Simulation summary

compound  space group  system  theory  remark  result  experimental value
MgGa2GeN4  Pmn2_1, #31  -  HSE  -  calculated min. direct gap 3.63 eV; calculated Eg^SOC 3.63 eV  -
Ge3Sb4  R-3m, #166  -  rev-vdW-DF2  -  average volume per atom 25.6 Å³ per atom  -
LaNb3O8  Pmma, #51  -  r²SCAN  -  average volume per atom 13.2 Å³ per atom  -
Cs6ZnTl6Ge6  R-3m  -  HSE  -  maximum directional lattice thermal conductivity κ_lat at T = 300 K (BTE with HSE06 force constants) 0.20 W/(m·K)  -
SiO2  I-42d, #122  -  HSE  -  calculated energy gap 7.71 eV  SiO2 (amorphous, fused silica): band gap 9.0 eV (298 K)
TlBa2PbO6  Pmna, #53  -  r²SCAN+rVV10  -  signed distance to the hull of all other phases (positive above) 78 meV per atom; electronic DOS g(EF) 0.28 per eV per atom  -
OsAs2P2  P2_1/c, #14  wavelength: 980, thickness: 1000, diameter: 20, bias: 1, gap: HSE06, bands: hse06  a photodiode's simulation (drift-diffusion, with HSE06's gap and carriers and r²SCAN+rVV10's spectrum)  -  photodetector bandwidth 13.20 GHz; quantum efficiency under 980 nm illumination 46 %; bandwidth × quantum efficiency 6.14 GHz; saturation current density J_sat 1889.4 A/cm²  -
BaBi2O6  P-31m, #162  -  r²SCAN  -  density 6.86 g/cm3; signed distance to the hull of all other phases (positive above) -9 meV per atom; atomization energy per atom 4.10 eV atom⁻¹  -
Mg5Bi2Sb8  I4122  temperature: 900, bands: hse06, carriers: electrons, doping: 19  AMSET without the carriers' screening of phonons (r²SCAN's bands fitted to HSE06's, with spin-orbit coupling)  -  AMSET thermopower at n = 10¹⁹ cm⁻³ and T = 900 K -412 μV/K; (S²σ)_max (n-type, T = 900 K, AMSET) 31.7 μW/(cm K²); AMSET power factor at 900 K and optimal electron doping along the most favourable axis 37.9 μW/(cm K²); AMSET n-type PF_best/PF_worst at 900 K and the optimal doping for the best axis 2.0; maximum figure of merit zT under electron doping at 900 K using an assumed lattice thermal conductivity 1.82  -
PbLa4SnS8  I-4, #82  -  r²SCAN  -  average volume per atom 24.3 Å³ per atom  -
Tc8BC  P-6m2  -  GGA-PBEsol  -  formation energy -0.08 eV atom⁻¹  -
alpha-Mg3N2  -  -  r²SCAN's bands fitted to HSE06's (with spin-orbit coupling)  -  HSE06 band gap of the underlying bands, including spin–orbit coupling 2.75 eV  -
Ba8Fe7GaSi4O28  P1, #1  -  r²SCAN+U  -  bulk modulus 89 GPa  -
Sc3ZrC3O  Pm-3m, #221  -  r²SCAN  -  electrical resistivity of a square nanowire 8 nm wide at 300 K (r2SCAN) 32.8 uOhm cm  -
BaHfSe3  P63/mmc  -  r²SCAN+U  -  average volume per atom 28.8 Å³ per atom  -
K3Cu3SeS2  Cmcm, #63  -  r²SCAN+rVV10  -  calculated Kane energy at the minimum direct band gap 2.91 eV  -
RbLi2ErBr4Cl2  C2, #5  -  r²SCAN+rVV10  -  average volume per atom 31.0 Å³ per atom  -
Sr6HoSc(BO3)6  R-3, #148  -  GW (G0W0 from r²SCAN)  4f levels left out  calculated energy gap 8.06 eV  -
TlS  P63/mmc  -  r²SCAN+rVV10  -  bulk modulus 30 GPa  TlS (TlSe type (TlS I), I4/mcm): bulk modulus 29 GPa (polycrystal, 298 K, high-pressure X-ray diffraction)
irarsite (IrAsS)  P213  temperature: 300  Boltzmann equation in the hybrid HSE06  -  orientation-averaged phonon thermal conductivity at 300 K calculated with the HSE06 hybrid functional 46.3 W/(m·K); lowest principal lattice thermal conductivity (LTC) at 300 K from an HSE06 phonon BTE calculation 46.35 W/(m·K); lattice thermal conductivity anisotropy ratio κ_max/κ_min at 300 K (BTE, HSE06) 1.00; phonon ⟨Γ/ω⟩ at 300 K (HSE06, BTE) 0.16 %; fractional contribution of the wave-like channel to κph at T = 300 K (BTE, HSE06 force constants) 0.13 %  -
In4Se3  Pnnm, #58  -  r²SCAN+rVV10  -  modulus of rigidity 18 GPa; modulus of elasticity 47 GPa  Young's modulus 47 GPa (ultrasonic pulse-echo)
CdIn2PbP4  I-4, #82  -  r²SCAN+rVV10  -  density 5.36 g/cm3; signed distance to the hull of all other phases (positive above) 92 meV per atom; atomization energy per atom 3.14 eV atom⁻¹  -
Sc2S3  C2/m  (20-3) surface  r²SCAN  -  surface formation energy 0.52 J m-2  -
Ge4SiO4Te2S4  I-4, #82  -  r²SCANh  -  formation energy -1.10 eV atom⁻¹  -